Computed values

[DFT-PBEsol] CaMo2As2 (I4/mmm, No. 139) (remark: without LO-TO splitting): top zone-centre optical mode = 276 cm^-1
[PET-OMAD-S (machine-learned potential)] YGa2 (P6/mmm), -1.5% biaxial strain in the (11-20) plane (remark: without LO-TO splitting): top zone-centre optical mode = 283 cm^-1
[MACE-MPA-0 (machine-learned potential)] Ga (gallium) (Cmce, No. 64), external pressure of 5 GPa (remark: without LO-TO splitting): top zone-centre optical mode = 244 cm^-1; vs experiment: Ga (Cmce) at ambient pressure: highest zone-centre phonon = 246 cm⁻¹ (Raman scattering)
[DFT-PBEsol] TaN (tantalum nitride) (I41md, No. 109) (remark: without LO-TO splitting): top zone-centre optical mode = 599 cm^-1
[DFT-r2SCAN] rock-salt HfC (Fm-3m), +3% uniaxial strain along [001] (remark: without LO-TO splitting): top zone-centre optical mode = 432 cm^-1
[DFT-PBEsol] K2PdBr4 (potassium tetrabromopalladate(II)) (P4/mmm, No. 123), +1% [001] uniaxial strain (remark: without LO-TO splitting): top zone-centre optical mode = 259 cm^-1; vs experiment: unstrained K2PdBr4 (P4/mmm): highest zone-centre phonon = 260 cm⁻¹ (vibrational spectroscopy)
[DFT-PBEsol] ZnGeN2 (R-3m) (remark: without LO-TO splitting): top zone-centre optical mode = 626 cm^-1; vs experiment: ZnGeN2 (Pna21): highest zone-centre phonon = 785.9 cm⁻¹ (single crystal, polarized micro-Raman)
[DFT-PBEsol] SrZn5 (P6/mmm, No. 191) (remark: without LO-TO splitting): top zone-centre optical mode = 218 cm^-1
[SevenNet-l3i5 (machine-learned potential)] Ba2N (R-3m), +3% biaxial strain in the (0001) plane (remark: without LO-TO splitting): top zone-centre optical mode = 180 cm^-1
[PET-OMAD-S (machine-learned potential)] β′-AgCd (remark: without LO-TO splitting): top zone-centre optical mode = 138 cm^-1
[DFT-PBEsol] GaBAs2 (P-4m2, No. 115), +1% (001) biaxial strain (remark: without LO-TO splitting): top zone-centre optical mode = 599 cm^-1
[DFT-PBE] rock-salt rubidium hydride (Fm-3m, No. 225) (remark: without LO-TO splitting): top zone-centre optical mode = 396 cm^-1